First-principles data

Formula  Symmetry  System  Functional  Remark  Result  experiment
Pd$_2$Ni$_2$GeSi$_3$  Pm  +1.5% [001] uniaxial strain, lateral dimensions fixed  DFT-PBE  -  mean nearest-neighbour distance 2.368 Å; distance from germanium to the closest atom in its first coordination shell 2.436 Å; maximum distance from Ge to its first-shell neighbors 2.697 Å  -
Fe$_5$B$_2$Si  I4/mcm  -  AM05  -  electronic DOS in a window of about ±0.4 eV centered on the Fermi energy 0.869 states/eV per atom; spin polarization near the Fermi level -40.93 %; maximum local spin moment 2.039 μ_B  -
Cs2NaAuCl6  I4/mmm  at 1.5 GPa  DFT-PBE  -  relative volume change -9.565 %  -
In$_3$GaTe$_2$Se$_2$  P3m1  +1.6% uniaxial strain parallel to [11$\bar{2}$0]  PBE+D3(BJ)  -  strain energy per atom 1.235 meV atom⁻¹; axial stress under uniaxial loading (tensile positive) 0.786 GPa  -
LiPb  P$\bar{6}$m2  -  PET-MAD-S 1.6 (machine-learned potential)  -  V/N 23.3 A^3/atom  LiPb (R-3m): volume 22.21 Å³/atom (diffraction)
Sr$_2$SnZrO$_6$  Fm$\bar{3}$m  -  MACE-MPA-0 (machine-learned potential)  -  V/N 14.3 A^3/atom  -
InBAs2  P-4m2  +3% biaxial strain in the (001) plane  PET-OMAD-S (machine-learned potential)  -  V/N 20.7 A^3/atom  -
Ta2TiVC4  C2/m  -  DFT-PBEsol  -  electronic DOS in a window of about ±0.2 eV centered on the Fermi energy 0.411 states/eV per atom  -
Pb$_5$C$_3$  Pmm2  -  PET-MAD-S 1.6 (machine-learned potential)  without LO-TO splitting  top zone-centre optical mode 488 1/cm  -
CdPt$_2$  Fd$\bar{3}$m  -  DFT-PBE  without LO-TO splitting  top zone-centre optical mode 238 1/cm  -
K$_2$PtC$_2$  P$\bar{3}$m1  -  DFT (r2SCAN)  -  polycrystalline shear modulus in the Voigt-Reuss-Hill approximation 19.46 GPa; isotropic Young's modulus in the Voigt–Reuss–Hill (VRH) scheme 50.77 GPa; c$_{11}$ 42.37 GPa; c$_{12}$ 19.86 GPa; c$_{13}$ 10.60 GPa  -
TaNbN$_2$  Imm2  -  DFT-PBE  -  polycrystalline shear modulus in the Voigt-Reuss-Hill approximation 245.3 GPa; isotropic Young's modulus in the Voigt–Reuss–Hill (VRH) scheme 588.4 GPa; Poisson's ratio (Hill) 0.200; polycrystalline longitudinal sound velocity 7.542 km s⁻¹; isotropic aggregate V$_S$ 4.621 km s⁻¹  -
Li$_8$HfO$_6$  R$\bar{3}$  biaxially strained by -2.4% in the (11$\bar{2}$0) plane  DFT-PBE  -  calculated smallest direct gap 5.791 eV  -
In$_3$GaN$_4$  Pm  +3% [001]/[010] shear strain  GFN1-xTB (tight binding)  -  strain energy per atom 1.621 meV atom⁻¹; tangential stress 1.078 GPa  -
RbVAs$_2$O$_8$  R$\bar{3}$  -  PBE+U  -  a-axis lattice constant 5.012 Å; lattice constant c 27.52 Å  -
YScAl$_2$N$_4$  Cmmm  under 16 GPa pressure  DFT-PBE  -  a-axis lattice constant 6.181 Å; unit cell dimension b 8.727 Å; lattice constant c 3.086 Å; density 4.864 g/cc; mean nearest-neighbour distance 2.157 Å; distance from aluminum to the closest atom in its first coordination shell 2.183 Å  -